Within GGA-PBE, N substituting for O (site 3 of 3) in Mg2Zn3O5 (Imm2) (10% N) is found to have a lattice constant a of 3.278 Å, a lattice constant b of 16.23 Å, a lattice constant c of 4.646 Å, a mean distance from the doped site to its 4 nearest neighbours of 2.013 Å and a change in volume per atom of 0.793 %.
Within GGA-PBE, Co substituting for Cu in fluorite-type Al2Cu (Fm-3m) (12.5% Co) is found to have a lattice constant a of 5.776 Å, a mean distance from the doped site to its 8 nearest neighbours of 2.422 Å and a change in volume per atom of -0.547 %.
Within PBE+D3(BJ), In4Se3S (P3m1) is found to have a lattice constant a of 3.998 Å and a lattice constant c of 16.49 Å.
CaMgC₂N₄ (C2/m) was studied in GGA-PBEsol, where its lattice constant a equals 9.831 Å, its lattice constant b equals 3.447 Å, its lattice constant c equals 6.022 Å, its density equals 2.398 g/cm³, its mean distance to the nearest neighbour equals 1.500 Å and its β of the conventional cell equals 101.4 °.
Within GGA-PBEsol, In₂MnFeO₆ (P6̄m2) is found to have a lattice constant a of 3.350 Å and a lattice constant c of 12.03 Å.
InAl2PAs2 (Imm2) was studied in GGA-PBE, where its lattice constant a equals 4.089 Å, its lattice constant b equals 4.108 Å, its lattice constant c equals 17.43 Å, its density equals 3.964 g/cm³, its mean distance to the nearest neighbour equals 2.476 Å and its shortest distance between two atoms equals 2.417 Å.
PbGeO₄ (Cmmm) was studied in GGA-PBE, where its lattice constant a equals 6.703 Å, its lattice constant b equals 6.848 Å, its lattice constant c equals 3.172 Å, its density equals 7.841 g/cm³, its mean distance to the nearest neighbour equals 1.971 Å and its shortest distance between two atoms equals 1.897 Å.
When YTaO4 (P2/c) is measured, a = 5.109, c = 5.296 Å (powder, synchrotron X-ray diffraction, on the paper's own axes). When YTaO4 (M' monoclinic, P2/c) is measured, the density is 7.55 g/cm³ (lightly doped phosphor). M'-YTaO₄ was studied in GGA-PBEsol, where its lattice constant a equals 5.105 Å, its lattice constant b equals 5.422 Å, its lattice constant c equals 5.287 Å, its density equals 7.630 g/cm³, its mean distance to the nearest neighbour equals 1.978 Å and its β of the conventional cell equals 96.73 °.